Computed values

compound & space group & system & measured & theory & remark & atomic volume [Å³ per atom] \\
\hline
cubic Mg$_{3}$NH$_{3}$ & Pm$\bar{3}$m & - & - & PET-OMat-S (machine-learned potential) & - & 10.7 \\
monoclinic SnSi$_{5}$C$_{2}$Ge$_{4}$ & Pm & - & - & PET-OMAD-S (machine-learned potential) & - & 17.5 \\
L21 MoCo$_{2}$Ge & - & - & - & r2SCAN & doubtful & 12.7 \\
monoclinic In$_{2}$GaAlSb$_{4}$ & Pm & -0.8% (100) biaxial strain & - & PET-OMAD-S (machine-learned potential) & - & 31.3 \\
tetragonal LaIrGe$_{3}$ & I4mm & 6 GPa & - & r2SCAN & - & 19.1 \\
monoclinic TiMoH & Cm & -1% uniaxial deformation along [001] & - & PBEsol & - & 11.0 \\
hexagonal Mg$_{2}$In$_{2}$O$_{5}$ & P6$_{3}$/mmc & +2% (11$\bar{2}$0) biaxial strain & - & r2SCAN & - & 13.2 \\
rhombohedral Si$_{2}$GeSn & R3m & -1% uniaxial deformation along [0001] & - & PBEsol & - & 24.2 \\
monoclinic Ti$_{2}$IrPdSi$_{4}$ & Pm & -3% (001) biaxial strain & - & PBE & - & 14.6 \\
ordered Ba$_{0.5}$Sr$_{0.5}$HfO$_{3}$ & P4/mmm & (110) in-plane biaxial strain of -3% & - & PBEsol & - & 13.5 \\
ZrSiO4 & F-43m & -1% biaxial strain in the (110) plane & unstrained ZrSiO4 (I41/amd): volume = 10.86 Å³/atom (diffraction) & SevenNet-0 (machine-learned potential) & - & 23.8 \\
Ba2BiTaS6 & Fm-3m & at 2 GPa & - & PET-OMat-S (machine-learned potential) & - & 26.3 \\
TaAs & I41md & - & - & PET-OMAD-S (machine-learned potential) & - & 17.1 \\
monoclinic SnSi$_{2}$ & C2/m & - & - & GFN1-xTB (tight binding) & - & 23.7 \\
rhombohedral InAl$_{5}$N$_{6}$ & R3 & - & - & AM05 & - & 11.2 \\
In3Ga5Te3Se5 & P3m1 & - & - & PET-OMat-S+D3(BJ) (machine-learned potential) & - & 28.2 \\